Simulation summary

orthorhombic Li$_2$CsI$_3$ (space group No. 63) by HSE06 => theoretical band-gap energy 5.10 eV
tetragonal Co$_6$Gd$_2$Ba$_2$Si$_6$I (space group No. 139) by r2SCAN => theoretical band-gap energy 0.00 eV
monoclinic VO$_2$ (vanadium dioxide) (space group No. 14) by HSE06 => theoretical band-gap energy 2.17 eV; vs experimental value: optical gap 0.62 eV (monoclinic, semiconducting phase, just below the 340 K transition, optical measurements)
rhombohedral AlTe (aluminum monotelluride) (space group No. 166) by HSE06+D3 => theoretical band-gap energy 1.26 eV
monoclinic GaFeCu$_2$O$_4$ (space group No. 10) by HSE06 => theoretical band-gap energy 2.04 eV; vs experimental value: CuGa0.5Fe0.5O2 (alloy, delafossite, R-3m): optical gap 3.4 eV (film, direct)
β-GaSe (space group P63/mmc) by G0W0 with spin-orbit coupling => theoretical band-gap energy 2.20 eV; vs experimental value: band gap 2.01 eV (295 K, photoluminescence peak)
orthorhombic Zn$_3$K$_2$Se$_4$ (space group No. 72) by HSE06 => theoretical band-gap energy 2.94 eV; vs experimental value: Zn3K2Se4 (P2/c): band gap 2.97 eV (powder, diffuse reflectance)
monoclinic Al$_2$BeSi$_{34}$C$_{36}$ (space group No. 8) by HSE06 => theoretical band-gap energy 2.88 eV
Lu4HfGe3O14 (space group R-3m) by HSE06 => theoretical band-gap energy 5.20 eV
trigonal Zn$_{15}$Mg$_7$YLiN$_{16}$ (space group No. 156) by r²SCANh => theoretical band-gap energy 1.54 eV
Si2C3H6 (space group R-3c) by HSE06 => theoretical band-gap energy 4.63 eV
orthorhombic Zn$_3$Na$_4$Se$_5$ (space group No. 62) by HSE06 => theoretical band-gap energy 2.42 eV
orthorhombic ordered In$_{0.25}$Ga$_{0.75}$N (space group No. 31) by HSE06 => theoretical band-gap energy 2.33 eV; vs experimental value: In0.25Ga0.75N (alloy, P63mc): band gap 2.55 eV (film, 105 nm, 295 K, optical transmission)
beta-copper iodide (space group No. 164) by HSE06+D3 => theoretical band-gap energy 2.96 eV; vs experimental value: CuI (sphalerite, F-43m): band gap 3.06 eV (298 K)
Ca7Ge9O24 (space group P1) by G0W0 with spin-orbit coupling => theoretical band-gap energy 3.56 eV
tetragonal AlLiGeO$_4$ (space group No. 91) by r²SCANh => theoretical band-gap energy 6.20 eV
monoclinic Mo$_2$V$_2$AuAgO$_{12}$ (space group No. 13) by r²SCAN+U => theoretical band-gap energy 1.32 eV
tetragonal ordered Mg$_{0.25}$Cd$_{0.25}$Zn$_{0.5}$S (space group No. 121) by r2SCAN => theoretical band-gap energy 2.62 eV
Zr3O (space group P321) by r2SCAN => theoretical band-gap energy 0.00 eV
triclinic Ga$_7$Sc$_{23}$Pd$_2$O$_{48}$ (space group No. 1) by HSE06 => theoretical band-gap energy 2.25 eV
tetragonal Cs$_2$SH$_2$Se (space group No. 84) by r²SCAN+rVV10 => theoretical band-gap energy 3.58 eV
tetragonal InBa$_3$S$_4$Cl (space group No. 140) by r²SCAN+rVV10 => theoretical band-gap energy 3.27 eV
RbHfAsSe (space group Pmmn) by r2SCAN => theoretical band-gap energy 0.00 eV
monoclinic VMg$_2$Cu$_3$O$_6$ (space group No. 12) by r²SCAN+rVV10 => theoretical band-gap energy 0.27 eV
triclinic AlHf$_6$Ge$_{13}$O$_{42}$As (space group No. 1) by HSE06 => theoretical band-gap energy 5.34 eV
trigonal InSe (indium monoselenide) (space group No. 164) by HSE06 => theoretical band-gap energy 0.98 eV; vs experimental value: InSe (phase not stated): band gap 1.23 eV (single crystal, 298 K, indirect)
monoclinic Zn$_3$Te$_4$ (space group No. 15) by r²SCAN+rVV10 => theoretical band-gap energy 1.31 eV
monoclinic GaCsTeSe (space group No. 15) by HSE06 => theoretical band-gap energy 2.84 eV
hexagonal TaLiO$_2$ (space group No. 194) by HSE06 with spin-orbit coupling => theoretical band-gap energy 2.48 eV
Hf2Al2C3Bi (space group R-3m) by r2SCAN => theoretical band-gap energy 0.00 eV
monoclinic As$_2$O$_5$ (arsenic(V) oxide) (space group No. 14) by HSE06 => theoretical band-gap energy 3.28 eV
orthorhombic Sn$_2$Ti$_2$Ga$_2$O$_9$ (space group No. 55) by HSE06 => theoretical band-gap energy 2.17 eV